Simulation summary

In experiments on PtHfSi (Pnma) at ambient pressure, the volume is 15.91 Å³/atom (diffraction). At the PET-MAD-S 1.6+D3(BJ) (machine-learned potential) level, PtHfSi in F-43m, No. 216 (P = 5 GPa) shows a volume of 17.9 A^3/atom.
At the DFT (PBEsol) level, ScGaSrS4 in P4/nbm, No. 125 shows a formation energy from the elements of -1.47 eV per atom.
At the HSE06 hybrid DFT level, AlSc2Rb3Sb3H3 in R3, No. 146 shows a volume of 30.2 A^3/atom.
At the r2SCAN meta-GGA level, Hg5Mg2S7 in R3m, No. 160 (sheared by +1.5% between the [0001] and [1-100] axes) shows a minimum optical phonon frequency ω_min at the Γ point (imaginary modes negative) of 15.61 cm^-1.
According to DFT (PBEsol), AuAg2Hf in I4/mmm, No. 139 has a calculated density of 14.03 g/cm³, a mean nearest-neighbour distance of 2.903 angstrom, a unit-cell parameter a of 4.154 angstrom, a unit-cell parameter c of 8.112 angstrom and a ⟨d⟩ from the Hf site to its 12 NNs of 2.914 angstrom.
At the MACE-MPA-0 (machine-learned potential) level, MnN (manganese mononitride) in I4/mmm, No. 139 shows a volume of 9.1 A^3/atom.
Measurements on HgO (Imm2) find a volume of 16.13 Å³/atom (diffraction). According to r²SCAN+SOC, HgO in P63mc has a volume of 17.3 A^3/atom.
At the HSE06 hybrid DFT level, AlIn2P2As in I-4m2, No. 119 (P = 3 GPa) shows a calculated minimum direct band gap of 1.978 eV.
According to r²SCAN+D3(BJ)-ATM, TaInTe4 in P2/c, No. 13 has a calculated Eg of 0.00 eV.
According to PET-OMAD-S+D3(BJ) (machine-learned potential), ordered W0.75Mo0.25S0.75Se1.25 in P3m1, No. 156 (+2% equibiaxial strain in (0001)) has a volume of 18.4 A^3/atom.
According to DFT (PBEsol), VCu2BaS4 in I222, No. 23 has a calculated Eg of 0.00 eV.
At the HSE06 hybrid DFT level, LiGaSTe in Cc shows a formation energy from the elements of -0.93 eV per atom.
At the DFT (PBEsol) level, ZnCdMgO3 in P21/m, No. 11 shows a harmonic average of the effective mass of holes over crystal directions of 0.897 m₀, a Hill shear modulus of 59.35 GPa, an E_Hill of 158.0 GPa, a ν_VRH of 0.331 and a longitudinal acoustic velocity (polycrystalline average) of 6.023 km/s.
As measured, unstrained BN (hexagonal, P63/mmc) has a band gap of 5.95 eV (single crystal, direct). According to GFN1-xTB (tight binding), w-BN in P63mc (+2.4% uniaxial strain along [11-20], other dimensions held) has a calculated Eg of 9.20 eV.
At the TM level, Fe4RuNb in F-43m, No. 216 shows a volume of 12.3 A^3/atom.
According to DFT (PBEsol), SnLa3O in Pm-3m, No. 221 has a volume of 24.8 A^3/atom.
According to optB86b-vdW+SOC, AlCoIrZr in F-43m, No. 216 has a magnetization M of 0.25 μ_B/atom.
At the DD-PBE0 level, CdBa2H6 in P-3m1, No. 164 (in the unit cell of Ba2MgH6) shows a calculated minimum direct band gap of 2.756 eV.
According to PET-OMat-S (machine-learned potential), YCo3B2 in P6/mmm has a minimum optical phonon frequency ω_min at the Γ point (imaginary modes negative) of 161.4 cm^-1.
At the DFT (PBEsol) level, AuGeTe4 in C2/m, No. 12 (-1.2% equibiaxial strain in (010)) shows a DOS within ~0.2 eV of EF of 0.530 states/eV per atom, an E_strain of 2.194 meV per atom and a ⟨σ∥⟩ (tension positive) of -1.181 GPa.
At the HSE06 hybrid DFT level, ordered Ba0.5Ca0.5WO4 in I-4m2, No. 119 shows a calculated Eg of 6.13 eV.
At the DFT-LDA level, Rb2GeCl2Br4 in C2/m, No. 12 shows an electron effective mass of 0.38 m₀.
At the DFT (PBEsol) level, Co3FeB2 in Fmm2, No. 42 shows a ν_VRH of 0.323, a longitudinal acoustic velocity (polycrystalline average) of 7.117 km/s, a vt (polycrystal) of 3.640 km/s and a Debye temperature from elastic constants of 595.3 K.
According to HSE06 hybrid DFT, NiBa in P63/mmc, No. 194 (remark: without LO-TO splitting) has a maximum zone-center phonon frequency (no LO-TO splitting) of 208 cm^-1.